{"compound": "Ge5Si", "space_group": "P3m1", "system": "+2% biaxial strain in the (0001) plane", "method": "Tersoff (force field)", "lowest optical phonon frequency at Γ (imaginary shown as negative) [cm^-1]": 90.28}
{"compound": "KCl", "method": "optB88-vdW", "harmonic mean of the directional hole effective masses [m_0]": 1.579}
{"compound": "ordered Hf₀.₅Zr₀.₅O₂", "space_group": "Pmmn, no. 59", "system": "(001) plane strained biaxially by +2%", "method": "vdW-DF-cx", "CBM effective mass [m_0]": 0.86}
{"compound": "CrMnBa₂O₆", "space_group": "P4/mmm, no. 123", "method": "GGA-PBE", "ρ_calc [g/cm³]": 6.414, "mean distance to the closest neighbouring atom [Å]": 2.128, "a-axis lattice constant [Å]": 3.947, "c [Å]": 7.934, "mean distance between the chromium site and the 6 closest atoms [Å]": 1.967}
{"compound": "AlNi₂Mo", "space_group": "Fm3̄m, no. 225", "method": "GGA-PBEsol", "bulk modulus K [GPa]": 217}
{"compound": "zincblende CdSe", "expt.": "CdSe (P63mc): volume = 28.05 Å³/atom (diffraction)", "method": "PBE+U", "volume per atom [Å3/atom]": 29.8}
{"compound": "γ-P3N5", "space_group": "Imm2", "method": "LDA", "longest N–neighbour distance in the first coordination sphere [Å]": 1.740}
{"compound": "PdCo₂Ru₂Si₁₀", "space_group": "R3m, no. 160", "method": "MACE-MPA-0 (machine-learned potential)", "volume per atom [Å3/atom]": 14.5}
{"compound": "SnTe", "space_group": "Fm-3m", "system": "on the lattice of GeTe", "expt.": "unstrained SnTe (rock salt, Fm-3m): zone-centre TO phonon = 25.8 cm⁻¹ (4 K)", "method": "PET-MAD-S 1.6 (machine-learned potential)", "remark": "without LO-TO splitting", "highest optical phonon frequency at Γ [cm^-1]": 107}
{"compound": "PtNi7Ge7Si", "space_group": "Cm", "system": "+0.8% biaxial strain in the (001) plane", "method": "GGA-PBEsol", "volume per atom [Å3/atom]": 13.5}
{"compound": "FeBr₃", "space_group": "R3̄, no. 148", "system": "(0001) plane strained biaxially by +2.4%", "method": "r2SCAN+rVV10", "magnetization M [μB per atom]": 0.00}
{"compound": "Fe₄V", "space_group": "Fmmm, no. 69", "method": "GGA-PBEsol", "magnetization M [μB per atom]": 1.54}
{"compound": "MoTe2", "system": "sheet", "method": "HSE06", "conduction band minimum below the vacuum level [eV]": 3.66}
{"compound": "MgSiO₃", "space_group": "R3c, no. 161", "expt.": "MgSiO3 (Pnma): transverse speed of sound = 6.56 km/s (isotropic average of Brillouin elastic constants); MgSiO3 (enstatite, Pbca): Poisson's ratio = 0.22; MgSiO3 (perovskite, Pnma): longitudinal speed of sound = 10.94 km/s (298 K, isotropic average)", "method": "GGA-PBEsol", "C13 [GPa]": 115.3, "C33 [GPa]": 380.6, "C44 [GPa]": 139.6, "VRH Poisson's ratio": 0.236, "aggregate compressional wave velocity VP [km/s]": 10.40, "aggregate shear-wave velocity VS [km/s]": 6.108}
{"compound": "h-BN", "space_group": "P63/mmc", "system": "-0.5% biaxial strain in the (0001) plane", "expt.": "unstrained BN (hexagonal, P63/mmc): band gap = 6.0 eV (direct)", "method": "WC", "calculated band gap Eg [eV]": 3.48}
{"compound": "HfTi3", "space_group": "P-6m2", "method": "PET-OMAD-S (machine-learned potential)", "volume per atom [Å3/atom]": 18.0}